Calculated properties

Formula & Symmetry & Case & lab value & Functional & Remark & Result \\
\hline
PtMoSe$_3$Te & P3m1, #156 & arsenic incorporated on the tellurium sublattice, 1 in 4 & - & DFT-LDA & - & D(E) averaged from about 0.4 eV below to about 0.4 eV above E$_F$ 0.501 states/eV per atom \\
ZnAl2 & P-3m1 & (10-10) surface, 9.7 Å film & - & DFT (PBEsol) & - & mean nearest-neighbor separation 2.689 Å; slab thickness d between the centres of the outermost atoms 8.812 Å; shortest nearest-neighbor distance 2.666 Å \\
NaCl-type hafnium carbide(001) surface & - & 4.7 Å film & - & DFT (PBE) & doubtful & D(E) averaged from about 0.2 eV below to about 0.2 eV above E$_F$ 0.122 states/eV per atom \\
AuCo$_2$Sn & P$\bar{6}$m2, #187 & palladium incorporated on the gold sublattice, 25% Pd & - & DFT (PBE) & - & D(E) averaged from about 0.4 eV below to about 0.4 eV above E$_F$ 1.088 states/eV per atom; DOS spin polarization near E$_F$ -58.05 %; net spin magnetic moment per cell 9.792 Bohr magnetons; largest on-site spin moment 1.230 Bohr magnetons \\
Li$_2$Ag$_2$Sn$_2$SbAs$_3$ & Fmm2, #42 & - & - & r2SCAN meta-GGA & doubtful: it includes the strain energy of another functional's geometry & excess enthalpy over a mechanical mixture of P$\bar{4}$m2 LiAgSnSb$_2$ and P$\bar{4}$m2 LiAgSnAs$_2$ 5.669 meV/atom \\
SnSSe & P-3m1 & sheet, 3 layers & - & PBE0@PBE & doubtful & IP 7.15 eV \\
Ba2AgSb & Fm-3m & (110) surface, 14.8 Å film & - & revPBE+D3(BJ) & - & electron affinity χ 2.55 eV \\
ScGaAlN3 & P3m1 & (11-20) surface, 9.2 Å film & - & DFT (PBE) & - & IP 4.38 eV \\
PbFCl-type lanthanum oxychloride & - & - & volume = 19.46 Å³/atom (diffraction) & SevenNet-l3i5 (machine-learned potential) & - & cell volume per atom 19.9 Å3/atom \\
Y$_2$Sc$_2$Si$_2$O$_9$F & P1, #1 & close pair & - & PET-OMat-S (machine-learned potential) & - & binding energy E$_b$ of the defect pair (negative for attraction) -0.072 eV \\
CuAlSiSe$_4$ & I$\bar{4}$, #82 & - & - & rev-vdW-DF2 & - & calculated largest energy gap near the Fermi level 1.636 eV; calculated highest occupied to lowest unoccupied eigenvalue gap 1.636 eV \\
1T-HfS2 & P-3m1 & - & band gap = 2.0 eV (indirect) & LDA (VWN) & - & calculated band gap 0.86 eV \\